BaSbO₃ (C2/m, #12), +0.75% axial strain in the [001] direction / DFT-r2SCAN / volume: 15.3 Å³ per atom
Sc₂CoRh₃Sn₂ (Fmmm, #69) / DFT-r2SCAN / volume: 16.1 Å³ per atom
double perovskite Ba₂MoNiO₆ (Fm3̄m, #225) / DFT-PBEsol (remark: not the ground state) / volume: 12.7 Å³ per atom [lab value: volume = 13.03 Å³/atom (diffraction)]
WAs (Cmcm, #63), biaxial ε_∥ = -3%, (001) plane / DFT-HSE06 / volume: 15.3 Å³ per atom
WRu₄NiAl₂ (R3̄m, #166), biaxial ε_∥ = -2.4%, (101̄0) plane / DFT-PBEsol / volume: 12.9 Å³ per atom
Zn₂PN₃ (Cmc2₁, #36) / PET-OMAD-S (machine-learned potential) / volume: 10.4 Å³ per atom
MgLa₂CoC (P4/mmm, #123) / DFT (LDA) / volume: 20.5 Å³ per atom
Ru₉Pt (P6̄m2, #187) / PET-MAD-S 1.6 (machine-learned potential) / volume: 13.7 Å³ per atom
ordered NbAl₀.₅Ga₀.₅ (P2/c, #13) / DFT-r2SCAN / volume: 16.7 Å³ per atom
Mg₂SnSiN₄ (I4̄, #82) / PET-OMat-S (machine-learned potential) / volume: 12.5 Å³ per atom
V₄Mo₃Ru₂ (P3̄m1, #164), pressure: 8 GPa / SOGGA / volume: 13.3 Å³ per atom
Y5Cu4Ga (P4/mmm), at 4 GPa / MACE-MPA-0 (machine-learned potential) / volume: 20.5 Å³ per atom
IrNi₅ (P6̄2m, #189), pressure: 8 GPa / HSEsol (remark: doubtful) / volume: 11.0 Å³ per atom
Nd₃Fe₃Ge₇ (Amm2, #38) / DFT-PBE / volume: 19.0 Å³ per atom
Pb₂ZrO₄ (I4/mmm, #139) / DFT (LDA) / volume: 15.0 Å³ per atom
V₄Mo (R3̄m, #166) / DFT-r2SCAN / volume: 13.7 Å³ per atom